Simulation summary

* FeGaO4 (P21/c): PBEsol (remark: not the ground state) computed band gap 0.00 eV
* CaNi2Pd2Pb6 (Amm2): HISS computed band gap 0.00 eV
* Pb3Zn3Se5Te (P3m1): HSEsol computed band gap 0.79 eV
* orthorhombic Hf3NbC3N (Amm2, no. 38), lattice parameters set to Hf3ZrC3N values: PBEsol computed band gap 0.00 eV
* cubic Ba2InNbO6 (barium indium niobate) (Fm-3m, no. 225): HSE06 computed band gap 5.22 eV
* Ba2Pb2Sb2O (I4/mmm): WC computed band gap 0.00 eV
* monoclinic Co2Ag2Ir3 (Cm, no. 8): PBEsol+DMFT computed band gap 0.00 eV
* monoclinic BaSrTl4Se4 (P2/m, no. 10): revM06 computed band gap 3.11 eV
* orthorhombic Pb5S3Se2 (Immm, no. 71): HSE06 computed band gap 0.68 eV
* KAl2TaO6 (R-3): HSE06 computed band gap 5.85 eV
* α-SnSe (Pnma), +1.5% uniaxial strain along [001], other dimensions held: HSE06 computed band gap 1.15 eV; vs measured: unstrained SnSe (orthorhombic GeS type, Pnma): band gap = 0.9 eV
* monoclinic CdBiI (P21/m, no. 11): HSE06+D3(BJ) computed band gap 0.97 eV
* trigonal Li3AcSb2 (P-3m1, no. 164): N12-SX computed band gap 0.37 eV
* trigonal Cd3Zn5S6Te2 (P3m1, no. 156), -0.8% (0001) biaxial strain: HSE06 computed band gap 1.12 eV
* monoclinic Rb2SrSn2S4 (C2/m, no. 12), -1% (001) biaxial strain: TM computed band gap 0.88 eV
* tetragonal BaMnNiP2 (I-4m2, no. 119), +1.5% shear, axes [001] and [100]: vdW-DF2 computed band gap 0.00 eV
* tetradymite-type Bi2Te2Se (R-3m), +4.5% uniaxial strain along [11-20], other dimensions held: HSE06+D3 computed band gap 0.55 eV; vs measured: Bi2Te2Se (R-3m): band gap = 0.3 eV (n-type)
* triclinic Hg2Zn3Se2STe2 (P1, no. 1), P1 configuration, 59% heteroatomic pairs: HSE06 computed band gap 0.95 eV
* rhombohedral Y5Ti3N8 (R-3m, no. 166), under uniaxial strain of -0.8% in the [1-100] direction: PBEsol+DMFT computed band gap 0.00 eV
* C6H5BrN2 (P-1), at 1 GPa: HSE06+D3 computed band gap 3.09 eV
* Ti3MoAl2 (P-3m1), -1.5% uniaxial strain along [0001]: HSE06 computed band gap 0.00 eV
* tetragonal Mo2Al3 (I4/mmm, no. 139), -1.2% (001) biaxial strain: HISS computed band gap 0.00 eV
* cubic PtN2 (platinum pernitride) (Pa-3, no. 205): r²SCAN computed band gap 1.66 eV
* FeSi-type PtAl: sX-LDA computed band gap 0.00 eV; vs measured: band gap = 0 eV (a metal, no gap)